{"compound": "SnCu", "space_group": "P4/nmm, #129", "method": "GGA-PBEsol", "remark": "without LO-TO splitting", "highest zone-center phonon [cm-1]": 181}
{"compound": "Cd₃Sn₃SSe₅", "space_group": "P3m1, #156", "method": "SevenNet-l3i5+D3(BJ) (machine-learned potential)", "remark": "without LO-TO splitting", "highest zone-center phonon [cm-1]": 233}
{"compound": "C", "system": "two-dimensional (2D) nanosheet", "method": "GGA-PBEsol", "remark": "without LO-TO splitting", "highest zone-center phonon [cm-1]": 1582}
{"compound": "WMo2Si6", "space_group": "C222", "system": "-4.5% uniaxial strain along [010]", "method": "GGA-PBEsol", "remark": "without LO-TO splitting", "highest zone-center phonon [cm-1]": 461}
{"compound": "TiTaC₂", "space_group": "Pmmn, #59", "system": "+3% [001]/[100] shear strain", "method": "GGA-PBEsol", "remark": "without LO-TO splitting", "highest zone-center phonon [cm-1]": 701}
{"compound": "WMo3S8", "space_group": "P-6m2", "method": "GFN1-xTB (tight binding)", "remark": "doubtful: it relaxed to a cell whose proportions differ from the given one's by over 8%; without LO-TO splitting", "highest zone-center phonon [cm-1]": 444}
{"compound": "2H-SiC", "space_group": "P6₃mc, #186", "measured": "SiC (3-layer polytype, F-43m): highest zone-centre phonon 795 cm⁻¹ (Raman)", "method": "PBE+D3", "remark": "without LO-TO splitting", "highest zone-center phonon [cm-1]": 827}
{"compound": "Fe₃SSe₂", "space_group": "P3̄m1, #164", "method": "SevenNet-l3i5 (machine-learned potential)", "remark": "without LO-TO splitting", "highest zone-center phonon [cm-1]": 260}
{"compound": "hexagonal GaN", "system": "+3.6% [0001]/[112̄0] shear strain", "measured": "unstrained GaN (P63mc): highest zone-centre phonon 692 cm⁻¹ (300 K, inelastic x-ray scattering)", "method": "GGA-PBE", "remark": "without LO-TO splitting", "highest zone-center phonon [cm-1]": 653}
{"compound": "MgTiO₃", "space_group": "R3̄, #148", "system": "with the lattice vectors of MgSnO₃", "measured": "unstrained MgTiO3 (R-3): highest zone-centre phonon 714 cm⁻¹ (powder, 293 K, Raman spectroscopy)", "method": "r²SCAN", "remark": "without LO-TO splitting", "highest zone-center phonon [cm-1]": 653}
{"compound": "ZrTe₂", "space_group": "P3̄m1, #164", "system": "ε_biax = +2.25% in the (0001) plane, all other strains zero", "method": "PBE+D3(BJ)", "remark": "without LO-TO splitting", "highest zone-center phonon [cm-1]": 215}
{"compound": "β-InSe", "space_group": "P6₃/mmc, #194", "system": "ε_biax = +1.5% in the (0001) plane", "measured": "unstrained InSe (P63/mmc): highest zone-centre phonon 226.7 cm⁻¹ (single crystal, Raman)", "method": "PBE+D3(BJ)", "remark": "without LO-TO splitting", "highest zone-center phonon [cm-1]": 218}
{"compound": "MoSn₂", "space_group": "P6₂22, #180", "system": "ε_biax = +0.8% in the (0001) plane", "method": "SevenNet-l3i5 (machine-learned potential)", "remark": "doubtful: it relaxed to a cell whose proportions differ from the given one's by over 8%; without LO-TO splitting", "highest zone-center phonon [cm-1]": 185}
{"compound": "3R-CuRhO₂", "system": "ε_biax = +2.4% in the (0001) plane", "method": "PET-OMAD-S (machine-learned potential)", "remark": "without LO-TO splitting", "highest zone-center phonon [cm-1]": 695}
{"compound": "PbCdTe₂", "space_group": "P3m1, #156", "method": "GGA-PBE", "remark": "without LO-TO splitting", "highest zone-center phonon [cm-1]": 130}
{"compound": "InGaS2", "space_group": "P-6m2", "method": "PET-OMAD-S+D3(BJ) (machine-learned potential)", "remark": "without LO-TO splitting", "highest zone-center phonon [cm-1]": 337}